DFT results

Pb2TiSnO6 (space group P4mm) was studied in SCAN (remark: doubtful: it includes the strain energy of another functional's geometry), where its enthalpy of formation equals -2.10 eV atom⁻¹. Within MACE-MPA-0 (machine-learned potential), rhombohedral CdMnSSe (space group R3m) (remark: not the ground state) is found to have an enthalpy of formation of -0.47 eV atom⁻¹. Within SevenNet-0 (machine-learned potential), Hf3Zr2N5 (space group R-3m) is found to have an enthalpy of formation of -1.76 eV atom⁻¹. Within r2SCAN, tetragonal La2NiInSb4 (space group P-4m2) is found to have an enthalpy of formation of -0.73 eV atom⁻¹. Within LDA, 1T-germanium disulfide is found to have an enthalpy of formation of -0.37 eV atom⁻¹. Experimentally, GeS2 (P21/c) has a formation enthalpy of -125 kJ/mol (at 298 K, by fluorine bomb calorimetry). Within PBEsol, monoclinic RuCo4Cu (space group C2/m) (remark: doubtful: it includes the strain energy of another functional's geometry) is found to have an enthalpy of formation of 0.17 eV atom⁻¹. hexagonal bismuth phosphide (BiP) (space group P63mc) was studied in PBE, where its enthalpy of formation equals 0.19 eV atom⁻¹. rutile titanium dioxide (space group P42/mnm) was studied in PBE, where its enthalpy of formation equals -3.02 eV atom⁻¹. In the lab, it shows a formation enthalpy of -945 kJ/mol (rutile, 298.15 K). Within PBEsol, rhombohedral BaFe2HfO6 (space group R3) is found to have an enthalpy of formation of -2.27 eV atom⁻¹. Within PBE, tetragonal ordered PbZr0.5Ti0.5O3 (space group P4/mmm) is found to have an enthalpy of formation of -2.34 eV atom⁻¹. monoclinic MnFe3B4 (space group Pm) was studied in MACE-MPA-0 (machine-learned potential), where its enthalpy of formation equals -0.42 eV atom⁻¹. Co4BC (space group I422) was studied in PBEsol, where its enthalpy of formation equals 0.05 eV atom⁻¹. monoclinic Co2InCu (space group Cm) was studied in BLYP (remark: doubtful: it includes the strain energy of another functional's geometry), where its enthalpy of formation equals 0.33 eV atom⁻¹. Within MACE-MPA-0+D3(BJ) (machine-learned potential), monoclinic BeCd4Zn3S8 (space group Pm) is found to have an enthalpy of formation of -0.76 eV atom⁻¹. Within LDA, tetragonal TiSiC2 (space group P-4m2) is found to have an enthalpy of formation of -0.01 eV atom⁻¹. Within PBE, orthorhombic ordered TiSi0.5Ge0.5 (space group Pmmm) (remark: doubtful: it includes the strain energy of another functional's geometry) is found to have an enthalpy of formation of -0.47 eV atom⁻¹. Within PBE, CdMg4S4Te (space group R3m) is found to have an enthalpy of formation of -1.12 eV atom⁻¹. FeI2 (space group P-3m1) was studied in LDA (remark: doubtful: it includes the strain energy of another functional's geometry), where its enthalpy of formation equals -0.32 eV atom⁻¹. In the lab, it shows a formation enthalpy of -113 kJ/mol (298 K). Within r2SCAN, monoclinic AgGaSSe (space group C2) (C2 order) (remark: doubtful: it includes the strain energy of another functional's geometry) is found to have an enthalpy of formation of -0.57 eV atom⁻¹. Within MACE-MPA-0 (machine-learned potential), rhombohedral SrPbHfZrO6 (space group R3m) is found to have an enthalpy of formation of -3.05 eV atom⁻¹. Within r2SCAN, hexagonal PNbC2 (space group P63mc) (remark: doubtful: it includes the strain energy of another functional's geometry) is found to have an enthalpy of formation of 0.31 eV atom⁻¹. rhombohedral Mo6SbSe8 (space group R-3) was studied in PBE, where its enthalpy of formation equals -0.44 eV atom⁻¹. Within PBE+U, monoclinic LiAgV2O6 (space group C2/c) is found to have an enthalpy of formation of -2.10 eV atom⁻¹. Within r2SCAN, orthorhombic TiVO4 (space group Pnc2) is found to have an enthalpy of formation of -2.98 eV atom⁻¹. Within PET-OMat-S (machine-learned potential), a 2D sheet of HfSnS4 is found to have an enthalpy of formation of -0.94 eV atom⁻¹. monoclinic Ni3Zn3Ge2 (space group Pm) was studied in PBEsol, where its enthalpy of formation equals -0.16 eV atom⁻¹. monoclinic CuH4BiO4 (space group P2/m) was studied in r2SCAN (remark: doubtful: it includes the strain energy of another functional's geometry), where its enthalpy of formation equals -0.86 eV atom⁻¹. Within PET-MAD-S 1.6 (machine-learned potential), monoclinic HfZr4V2N7 (space group Cm) is found to have an enthalpy of formation of -1.69 eV atom⁻¹. Na3CuBr4 (space group P-43m) was studied in PW91, where its enthalpy of formation equals -1.44 eV atom⁻¹. Within LDA, orthorhombic ordered Ga0.5Al0.5As0.5Sb0.5 (space group Pmm2) (remark: doubtful: it includes the strain energy of another functional's geometry) is found to have an enthalpy of formation of -0.23 eV atom⁻¹. Within r2SCAN, monoclinic Si8C7Ge (space group Pm) is found to have an enthalpy of formation of -0.09 eV atom⁻¹. Within PBE, V3Fe3C (space group Fd-3m) is found to have an enthalpy of formation of -0.24 eV atom⁻¹.